Q: What does GGA-PBE give for VW (space group Cmmm) (-4.5% biaxial strain in the (001) plane)?
A: The first-shell W bond distance (max.) is 2.698 angstrom and the lattice strain perpendicular to the (001) planes is 5.140 %.

Q: What does optB88-vdW give for NaPdSi2 (space group Cmcm)?
A: The density of states within about 0.2 eV of the Fermi energy is 0.442 states/eV per atom.

Q: What does GFN1-xTB (tight binding) give for SnSi3 (space group Cmcm)?
A: The volume is 24.2 Å³ per atom.

Task: estimate the GGA-PBEsol result for AuO2 (space group P4_2/mnm).
Answer: formation energy 0.07 eV/atom

Task: estimate the GGA-PBEsol result for Na2MoO4 (space group Fd-3m) (-0.5% [001] uniaxial strain) (remark: without LO-TO splitting).
Answer: maximum zone-center phonon frequency (no LO-TO splitting) 896 cm⁻¹
When unstrained Na2MoO4 (cubic spinel, Fd-3m) is measured, the highest zone-centre phonon is 888 cm⁻¹ (powder, 300 K, Raman spectroscopy).

Task: estimate the GGA-PBE result for rock-salt ScN (space group Fm-3m) ((111) biaxial strain, ε = +3%).
Answer: volume 12.1 Å³ per atom
Measurements on unstrained ScN (Fm-3m) find a volume of 11.46 Å³/atom (diffraction).

Task: estimate the MACE-MPA-0 (machine-learned potential) result for CaRuO2S (space group P4/mmm).
Answer: modulus of rigidity (Hill average) 30.77 GPa, modulus of elasticity (Hill average) 82.20 GPa, C11 246.0 GPa, C12 154.7 GPa, C13 40.24 GPa and C33 55.03 GPa

Task: estimate the GGA-PBEsol result for SrGa2 (space group P6/mmm).
Answer: lowest zone-center optical phonon frequency (negative if imaginary) 70.78 cm⁻¹

Task: estimate the GGA-PBE result for Co2NiSi6 (space group P-3m1) (+1.2% biaxial strain in the (11-20) plane).
Answer: lattice strain perpendicular to the (11-20) planes -0.903 %

Task: estimate the GGA-PBEsol result for a 2D form of VTe2.
Answer: ⟨d_NN⟩ 2.681 angstrom, thickness between the outermost atoms 3.498 angstrom, length of lattice vector a 3.520 angstrom and average V-site bond length (6 nearest neighbors) 2.681 angstrom

Q: What does r²SCAN give for HfRhSi (space group P-62m)?
A: The theoretical band gap is 0.00 eV.

Q: What does GGA-PBEsol give for LaAl3C3 (space group P63/mmc) (-1.2% biaxial strain in the (0001) plane)?
A: The density of states within about 0.4 eV of the Fermi energy is 0.198 states/eV per atom, the strain energy per atom is 4.219 meV atom⁻¹ and the mean biaxial stress (tension positive) is -4.227 GPa.